crystal, symmetry, theory, result, experiment
K2Cu2TiS4, "P42/mcm, tetragonal", HSE06, calculated smallest valence-to-conduction band separation at the same k-point 2.84 eV; calculated band gap including spin-orbit coupling 2.62 eV, band gap 2.04 eV (optical absorption)
RaHfF6, "R-3m, rhombohedral", r2SCAN, valence-band separation E_v1 − E_v2 0.25 eV, -
Fr5HF4, "I4/m, tetragonal", r2SCAN+rVV10, occupation n_1s per H atom 1.6; occupied H 1s band centre relative to the VBM -0.40 eV; occupation n_2p per F atom 5.8; occupied F 2p band centre relative to the VBM -3.18 eV, -
Rb6PbF12, "R-3, rhombohedral", r2SCAN, electronic density of states at the Fermi level N(E_F) 0.77 per eV per atom, -